When monoclinic W5Mo7 (P2/m, No. 10) ((001) biaxial strain, ε = +2%) is calculated with PET-OMat-S (machine-learned potential), the mean atomic volume is 16.3 A^3/atom. When mu-Ta7Ni6 is calculated with EAM (force field), the mean atomic volume is 14.2 A^3/atom. When triclinic C10H6Cl2N4 (P-1, No. 2) is calculated with HSE06+D3, the calculated smallest direct gap is 2.599 eV. We ran rVV10 on monoclinic C34H24O2 (C2/c, No. 15) and found that its calculated E_gap is 1.08 eV. When cubic ScAgZnAl (F-43m, No. 216) is calculated with PBEsol (remark: without LO-TO splitting), the maximum zone-center phonon frequency (no LO-TO splitting) is 241 cm^-1. When rhombohedral MnZn4Sn (R3m, No. 160) is calculated with PET-OMat-S (machine-learned potential) (remark: doubtful), the G_VRH is 11.05 GPa, the E_VRH is 31.20 GPa, the highest phonon frequency at q = 0 for the cell used in the calculation is 260.8 cm^-1, the ν_VRH is 0.412, the longitudinal wave speed c_L in a polycrystal is 3.214 km s⁻¹ and the transverse elastic wave velocity in the polycrystal is 1.244 km s⁻¹. When rhombohedral CaReF6 (R-3, No. 148) (uniaxially strained by -2.4% along [0001], zero transverse strain) is calculated with SevenNet-0 (machine-learned potential) (remark: doubtful), the E_strained − E_unstrained is 1.028 meV atom⁻¹ and the σ_uniaxial (tensile > 0) is -0.459 GPa. We ran HSE06 on In2GaAlN4 (Amm2) (+1% uniaxial strain along [100]) and found that its lattice constant a is 3.347 angstrom, its lattice constant b is 6.634 angstrom, its c is 9.420 angstrom, its D_calc is 6.072 g/cm^3, its average nearest-neighbor distance ⟨d_NN⟩ is 1.985 angstrom and its shortest Ga–neighbor distance in the first coordination shell is 1.967 angstrom. We ran PBEsol+U on monoclinic TlCrIO6 (C2, No. 5) (uud state) and found that its highest spin moment of any atom is 1.740 μ_B and its total energy with respect to the solution started from parallel spins is -10.42 meV per Cr atom. We ran PBEsol on Cs4RbCuO2Se (P4/mmm) (remark: doubtful) and found that its hole conductivity effective mass (directional harmonic mean) is 1.981 m_0. We ran r2SCAN+D3(BJ) on KSbI4 (C2/m) and found that its incompressibility is 12 GPa. When tetragonal MnFeSi2 (P4/mmm, No. 123) is calculated with r2SCAN, the Debye temperature Θ_D from the average sound velocity is 685.7 K. When rhombohedral MgNiSn2O6 (R3, No. 146) (ferromagnetic (10-10) planes stacked antiferromagnetically) is calculated with r2SCAN50, the calculated E_gap is 7.89 eV. We ran r2SCAN on Sr3Cr2O8 (R-3m) (+1.5% uniaxial strain along [0001]) and found that its lattice constant a is 5.538 angstrom, its c is 20.56 angstrom, its D_calc is 4.513 g/cm^3, its average nearest-neighbor distance ⟨d_NN⟩ is 1.892 angstrom, its shortest O–neighbor distance in the first coordination shell is 1.698 angstrom and its longest O bond length in the first coordination shell is 1.712 angstrom. In the lab, unstrained Sr3Cr2O8 (trigonal R-3m) shows a = 5.562, c = 20.221 Å (single crystal, earlier single-crystal diffraction). We ran r2SCAN on monoclinic NbNi5 (C2/m, No. 12) and found that its density of states within about 0.2 eV of the Fermi energy is 0.799 states/eV per atom. When WCl6 (R-3) (at 4.5 GPa) is calculated with HLE17 (remark: doubtful), the average electron effective mass is 1.10 m_0. When rhombohedral AlInSe2 (R3m, No. 160) is calculated with PET-OMAD-S (machine-learned potential), the C44 is 22.13 GPa, the ν_VRH is 0.283, the longitudinal wave speed c_L in a polycrystal is 3.875 km s⁻¹, the transverse elastic wave velocity in the polycrystal is 2.132 km s⁻¹ and the Debye temperature Θ_D from the average sound velocity is 250.6 K. We ran PET-OMat-S (machine-learned potential) on tetragonal Fe2Pt5Ni2Si (P4/mmm, No. 123) and found that its mean atomic volume is 13.8 A^3/atom. When Sn3Br4I2 (P-3m1) (+2% biaxial strain in the (0001) plane, other dimensions held) is calculated with rev-vdW-DF2 (remark: doubtful), the hole conductivity effective mass (directional harmonic mean) is 1.161 m_0. When trigonal HfSn4Se10 (P-3m1, No. 164) is calculated with r2SCAN+rVV10, the lattice constant a is 3.812 angstrom, the c is 31.22 angstrom, the D_calc is 6.099 g/cm^3 and the average nearest-neighbor distance ⟨d_NN⟩ is 2.705 angstrom. We ran HSE06 on monoclinic In2Ti2O7 (C2/m, No. 12) and found that its shortest Ti–neighbor distance in the first coordination shell is 1.791 angstrom and its longest Ti bond length in the first coordination shell is 1.876 angstrom. We ran LDA on tetragonal LiSr2AgO4 (P4/mmm, No. 123) and found that its formation energy from the elements is -2.19 eV/atom. When rhombohedral Co4Ga3Ge (R-3m, No. 166) is calculated with PBEsol, the density of states within about 0.2 eV of the Fermi energy is 0.514 states/eV per atom, the spin polarisation in the vicinity of the Fermi level is 44.16 %, the G_VRH is 72.51 GPa, the E_VRH is 193.5 GPa, the C11 is 310.6 GPa and the C12 is 149.2 GPa. We ran optPBE-vdW on MoW3NiSi7 (Pmm2) and found that its density of states within about 0.4 eV of the Fermi energy is 0.536 states/eV per atom.